r2SCAN gives Zr6IrSb2 [P-62m] (-2.4% biaxial strain in the (0001) plane) an out-of-plane strain normal to (0001) of 2.542 %.
PBEsol gives copper zinc germanium sulfide [Ama2, No. 40] (-2% equibiaxial strain in (001)) an absorption edge at α = 10 μm⁻¹ of 1.368 eV, a reflectance (589 nm) of 29.14 %, a real refractive index (589 nm) of 3.101, an optical constant k at λ = 589 nm of 0.830, a real refractive index (193 nm) of 2.310 and an optical constant k at λ = 193 nm of 2.104. Measurements on unstrained Cu2ZnGeS4 (I-4) find a refractive index of 2.65 (at 886 nm, variable-angle spectroscopic ellipsometry).
HSE06 gives RhAgCu$_6$ [Pmm2, No. 25] a theoretical energy gap of 0.00 eV.
r2SCAN gives Pd$_6$Cu$_2$B [Fm$\bar{3}$m, No. 225] (+2% equibiaxial strain in (001)) an average volume per atom of 14.0 A^3/atom.
r2SCAN predicts that TaNb$_4$VC$_3$ [Cm, No. 8] has a unit-cell edge length a of 15.94 angstrom, a lattice parameter b of 3.113 angstrom, a c lattice constant of 4.911 angstrom, a mass per unit volume of 8.718 g/cc, a mean nearest-neighbour (NN) spacing of 2.136 angstrom and a ∠(a, c) of the conventional cell of 91.64 degrees.
r2SCAN predicts that C$_4$H$_{12}$I$_4$N$_2$ [P$\bar{1}$, No. 2] (at 3 GPa) has a wavenumber of the lowest-lying optical phonon at the Brillouin zone centre (negative if imaginary) of 46.89 cm⁻¹.
r2SCAN predicts that ZrNbGaC [P$\bar{6}$m2, No. 187] (P$\bar{6}$m2 atomic arrangement with 0% mixed pairs) has a mass per unit volume of 7.035 g/cc, a mean nearest-neighbour (NN) spacing of 2.399 angstrom, a unit-cell edge length a of 3.246 angstrom and a c lattice constant of 27.51 angstrom.
PBEsol gives TaIr [Cmcm] (remark: without LO-TO splitting) a highest optical phonon frequency at Γ of 198 cm⁻¹.
PET-OMAD-S (machine-learned potential) predicts that Hg4ZnSeTe4 [I-4m2] (-1% biaxial strain in the (001) plane) has a strain energy per atom of 0.743 meV per atom and an average in-plane stress (tensile positive) of -0.372 GPa.
PBEsol predicts that Hf$_3$Pb [Cmcm, No. 63] (with the lattice vectors of Hf$_3$Sn) has a N(E) within ~0.2 eV of E$_F$ of 0.747 states/eV per atom.
HSE06 gives BaRuSbO6 [P312] a theoretical energy gap of 1.94 eV.
HSE03 gives iron monophosphide [I4/mmm, No. 139] a largest on-site spin moment of 2.775 μ_B. In experiments on FeP (MnP type, Pnma), the ordered moment is 0.41 μB (for Fe, double-helix order).
r2SCAN predicts that Zn$_5$SnSe$_4$Te$_2$ [Pmm2, No. 25] has a mass per unit volume of 6.315 g/cc, a mean nearest-neighbour (NN) spacing of 2.739 angstrom, a unit-cell edge length a of 3.520 angstrom, a lattice parameter b of 11.53 angstrom, a c lattice constant of 6.590 angstrom and an avg. NN distance at the Zn site (6 neighbors) of 2.810 angstrom.
HSE06+D3 predicts that C$_3$H$_3$IN$_2$O$_3$ [P2$_1$/m, No. 11] has a theoretical energy gap of 3.92 eV.
PET-OMat-S (machine-learned potential) gives CaYLi$_2$Ga$_2$ [P$\bar{3}$m1, No. 164] an incompressibility of 33 GPa.
HISS gives Mn$_2$AlZn [P4/mmm, No. 123] (remark: doubtful) an average volume per atom of 15.7 A^3/atom.
r²SCAN+rVV10 predicts that TiTaFePt [F$\bar{4}$3m, No. 216] (with the lattice vectors of TiTaFeCo) has a N(E) within ~0.2 eV of E$_F$ of 0.993 states/eV per atom, a Fermi-surface average of v$_F$ of 3.357 10⁵ m/s, a degree of spin polarisation around E$_F$ of 2.02 % and a largest on-site spin moment of 1.910 μ_B.
HSE06 gives TaMo$_3$Rh$_2$Co$_2$ [Fmm2, No. 42] a theoretical energy gap of 0.00 eV.
r2SCAN predicts that WMo2 [P-1] has a N(E) within ~0.2 eV of E$_F$ of 0.511 states/eV per atom.
optPBE-vdW gives Ga$_3$Al$_3$As$_2$Sb$_4$ [P3m1, No. 156] (-0.8% equibiaxial strain in (10$\bar{1}$0)) an average volume per atom of 28.1 A^3/atom.
PET-MAD-S 1.6 (machine-learned potential) predicts that CsRbMgPb [Ama2] has a wavenumber of the lowest-lying optical phonon at the Brillouin zone centre (negative if imaginary) of 30.02 cm⁻¹.
PBEsol gives IrPd$_2$ [I4/mmm, No. 139] (at 8 GPa) a theoretical energy gap of 0.00 eV.
LDA predicts that alpha′-gallium(III) sulfide [Cc, No. 9] (+3.38% [001]/[010] shear strain) has an electron effective mass m* of 0.25 m_e.
PBEsol predicts that Co$_3$Ni [P$\bar{6}$m2, No. 187] has a N(E) within ~0.2 eV of E$_F$ of 0.982 states/eV per atom, a Fermi-surface average of v$_F$ of 3.000 10⁵ m/s, a degree of spin polarisation around E$_F$ of -68.59 %, a largest on-site spin moment of 1.618 μ_B, a magneto-crystalline anisotropy energy per atom (positive values indicate an easy axis) of 0.016 meV per atom and a K$_u$ of 0.253 MJ/m³.
r2SCAN gives Ti4Ir2Co4NiPtAl4 [I-42m] (+1% uniaxial strain along [001]) an average volume per atom of 13.4 A^3/atom.
r2SCAN gives NiAg$_5$In$_4$ [C2/m, No. 12] an enthalpy of formation of 0.01 eV per atom.
LDA gives Cs$_2$AuCuTe$_2$ [C2/m, No. 12] a theoretical smallest direct gap of 1.190 eV.
GFN1-xTB (tight binding) gives ordered Si$_{0.5}$Sn$_{0.5}$ [P3m1, No. 156] an average volume per atom of 27.5 A^3/atom.
PBEsol predicts that ordered Al$_{0.5}$In$_{0.5}$Se [R3m, No. 160] has a theoretical energy gap of 0.00 eV.
r2SCAN gives SrMoPO$_2$ [P4/mmm, No. 123] (at 12 GPa) a unit-cell edge length a of 3.955 angstrom, a c lattice constant of 4.667 angstrom, a mass per unit volume of 5.609 g/cc, a mean nearest-neighbour (NN) spacing of 2.212 angstrom, a minimum first-shell distance around Sr of 2.796 angstrom and a longest Sr–neighbour distance in the first coordination sphere of 3.059 angstrom.
r²SCAN+D3(BJ) gives C$_8$H$_{12}$O$_4$ [P$\bar{1}$, No. 2] (at 2 GPa) (remark: without LO-TO splitting) a highest optical phonon frequency at Γ of 3622 cm⁻¹.
HSE06 predicts that UPdCu4 [F-43m] has a theoretical energy gap of 0.46 eV.